At the SevenNet-0 (machine-learned potential) level, monoclinic SnAu3Li2 (C2/m, No. 12) shows a bulk modulus of 57 GPa.

According to GGA-PBEsol, Mg_In in hexagonal InZr2C (P6_3/mmc, No. 194) (with 25% magnesium and -3% equibiaxial strain parallel to (0001) in the ordered crystal's frame) has a N(E) within ~0.4 eV of E_F of 0.492 states/eV per atom.

According to GGA-PBEsol, a neutral H interstitial in HfSiO4 (Cmmm) (24-atom cell) has a largest displacement of a host atom of 0.340 angstrom.

At the RPBE+D3 level, a sheet of monoclinic Sb4SeTe5 (P2/m, No. 10) (3L) shows a conduction band minimum below the vacuum level of 4.0 eV.

At the GGA-PBE level, the (10-10) surface plane of wurtzite indium mononitride (12.4 Å thick film) shows a surface energy γ of 1.2 J m-2.

According to GGA-PBE, the (110) surface of Sc2InN3 (I4/mmm) (6.7 Å film) has a calculated E_g (direct) of 1.056 eV.

According to PET-OMAD-S+D3(BJ) (machine-learned potential), monoclinic ZrHf2S4Se2 (C2/m, No. 12) has a bulk modulus of 46 GPa.

According to GGA-PBEsol, neutral P_In (next to 3 N and 1 P) in trigonal In2NP (P3m1, No. 156) (calculated in a cell of 36 atoms) has an average nearest-neighbor outward relaxation at the defect site of -0.491 angstrom and a largest displacement of a host atom of 0.562 angstrom.

At the DFT-LDA level, the (0001) surface plane of α-quartz silicon(IV) oxide (5.5 Å thick film) (remark: doubtful: it includes the strain energy of another functional's geometry) shows a surface energy γ of 2.6 J m-2. As measured, SiO2 (quartz, P3121) has a mean surface energy of 0.78 J/m² (powder).

At the GGA-PBEsol level, neutral Va_N in rhombohedral zinc silicon nitride (R-3m, No. 166) (calculated in a cell of 28 atoms) shows a net spin magnetization integrated over the cell of 0.905 μ_B and a max. atomic spin moment m_s of 0.053 μ_B.

At the GGA-PBE level, neutral Va_Ga in rhombohedral AlGaP2 (R3m, No. 160) (28-atom supercell, referenced to the pure elements) shows a ΔE_f of 4.6 eV.

At the GGA-PBE level, the (001) surface plane of Cr3S4-type Ti2FeS4 (5.3 Å thick film) shows a mean nearest-neighbor separation of 2.385 angstrom, a film thickness measured between the outermost atomic centers of 3.166 angstrom and a shortest nearest-neighbor distance of 2.346 angstrom.

According to PET-OMAD-S (machine-learned potential), rhombohedral SnCs4TeS3 (R3m, No. 160) has a bulk modulus of 11 GPa.

According to r²SCAN, the (10-10) surface plane of trigonal Sn2AuLi (P-3m1, No. 164) (15.0 Å thick film) has a N(E) within ~0.2 eV of E_F of 0.414 states/eV per atom.

According to BLYP, the (11-20) surface of Ga3PAsSb (P3m1) (4.1 Å film) has a calculated energy gap of 1.5 eV.

At the GGA-PBE level, the (010) surface plane of orthorhombic NiPdGe2 (Pmc2_1, No. 26) (18.0 Å thick film) shows a workfunction of 4.3 eV.

According to GGA-PBE, the (001) surface of C54 TiSi2 (Fddd) (6.4 Å film) has a workfunction of 3.8 eV. In the lab, TiSi2 (Fddd) shows a work function of 4.1 eV.

At the DFT-LDA level, a sheet of HfSe2 shows an ionization potential (IP) of 6.7 eV.

At the GGA-PBEsol level, the (010) surface of Ga5As4Sb (Cm) (4.1 Å film) shows a surface energy γ of 0.5 J m-2.

According to GGA-PBE, Al substituting for Si (next to 5 Si and 5 W) in W3MoSi8 (Pmmm) (1 in 16) has a N(E) within ~0.4 eV of E_F of 0.179 states/eV per atom.

At the GGA-PBEsol level, a (001) film of lanthanum carbide (ca. 13 Å thick, outermost carbon exchanged for silicon) shows a N(E) within ~0.2 eV of E_F of 0.376 states/eV per atom.

According to PBE+D3(BJ), cubic ZnLi3Ag4 (Im-3m, No. 229) (remark: doubtful: it includes the strain energy of another functional's geometry) has a formation enthalpy of -0.2 eV per atom.

At the GGA-PBEsol level, Sn_Sb in orthorhombic Al3As2Sb (Imm2, No. 44) (site fraction 1/5) shows a ΔE_sub of 1.2 eV.

At the r2SCAN+D3(BJ) level, rhombohedral Sb2Se2Te (R3m, No. 160) shows a lattice constant a of 4.111 angstrom and a lattice parameter c of 29.53 angstrom. Experiment gives it a = 4.112, c = 29.495 Å (diffraction).

According to PBE+D3(BJ), a sheet of rhombohedral W4SeS7 (R3m, No. 160) (thickness 1 layer) (remark: doubtful) has an ionization potential (IP) of 5.7 eV.

At the GGA-PBEsol level, monoclinic GeSiN2O (Cc, No. 9) shows a lattice constant a of 9.175 angstrom, a b-axis length of 5.668 angstrom and a lattice parameter c of 5.005 angstrom.

According to GGA-PBEsol, Sc_Ti (site 2 of 3) in trigonal Al2Nb3Ti3C4 (P3m1, No. 156) (11.1% Sc doping) has a N(E) within ~0.4 eV of E_F of 0.308 states/eV per atom.

At the PBE+D3(BJ) level, a sheet of trigonal SnZrHfSe6 (P312, No. 149) (thickness 1 layer) shows a conduction band minimum below the vacuum level of 5.6 eV.

According to GGA-PBEsol, neutral Va_Si in B20 nickel monosilicide (P2_13, No. 198) (32-site supercell, μ_Si at the Si-rich limit) has a ΔE_f of -0.3 eV.

At the MS2 level, neutral Va_Ge (site 2 of 2) in monoclinic Sn3Ge2SiN8 (Pm, No. 6) (28-atom supercell, referenced to the pure elements) (remark: doubtful: it includes the strain energy of another functional's geometry) shows a ΔE_f of 7.7 eV.

According to GGA-PBE, the (11-20) surface plane of theta-tantalum(III) nitride (P-6m2, No. 187) (10.2 Å thick film) has a N(E) within ~0.2 eV of E_F of 0.414 states/eV per atom.

According to HSEsol, orthorhombic lead monoselenide (Cmcm, No. 63) has a calculated E_g (direct) of 1.181 eV. As measured, PbSe (rocksalt, Fm-3m) has a smallest direct gap of 0.29 eV (300 K, direct).